Computed values

Within MN15, beta-BeO (-2% uniaxial strain along [110]) is found to have a computed direct band gap of 10.80 eV, a strain energy Es of 3.152 meV/atom and a uniaxial normal stress (compression negative) of -6.714 GPa. In the lab, unstrained BeO (P63mc) shows a band gap of 10.6 eV. Within evGW@r2SCAN, Li3SbSe3S (Cm, no. 8) is found to have a computed direct band gap of 3.833 eV. Within GW (G₀W₀@r2SCAN), ZnAl2SiN4 (I-42m) is found to have a computed direct band gap of 5.119 eV. Within B3LYP, In4SnO8 (C2/m) is found to have a computed direct band gap of 3.049 eV. AgZnAlS3 (Cm, no. 8) (on the lattice of AgZnGaS3) was studied in GW (G₀W₀@HSE06), where its computed direct band gap equals 2.974 eV. K2CaTiS4 (P2/m, no. 10) was studied in hybrid DFT (HSE06), where its computed direct band gap equals 1.382 eV. La4TeSe3At4 (Cm, no. 8) was studied in HISS, where its computed direct band gap equals 3.285 eV. Within hybrid DFT (HSE06), diamond (C) (-2.4% uniaxial strain along [111]) is found to have a computed direct band gap of 6.776 eV. As measured, unstrained C (diamond, Fd-3m) has a smallest direct gap of 7.02 eV (single crystal, 295 K, type IIb, optical). ferroelectric LiNbO3 (+2.4% uniaxial strain along [0001]) was studied in DD-r2SCANH, where its computed direct band gap equals 5.792 eV. When unstrained LiNbO3 (R3c) is measured, the smallest direct gap is 4.0 eV (single crystal, 298 K, direct transition). CdZnSSe (Pmm2, no. 25) (-1.2% biaxial strain in the (001) plane) was studied in hybrid DFT (HSE06), where its computed direct band gap equals 2.001 eV. In experiments on Cd0.5Zn0.5S0.5Se0.5 (wurtzite, P63mc), the band gap is 2.45 eV (film, 300 K, optical transmission). Within rSCAN, Cd3STe2 (Imm2) (-3% biaxial strain in the (001) plane, other dimensions held) is found to have a computed direct band gap of 1.029 eV. Within HLE17, InAl2NP2 (Imm2) is found to have a computed direct band gap of 1.427 eV.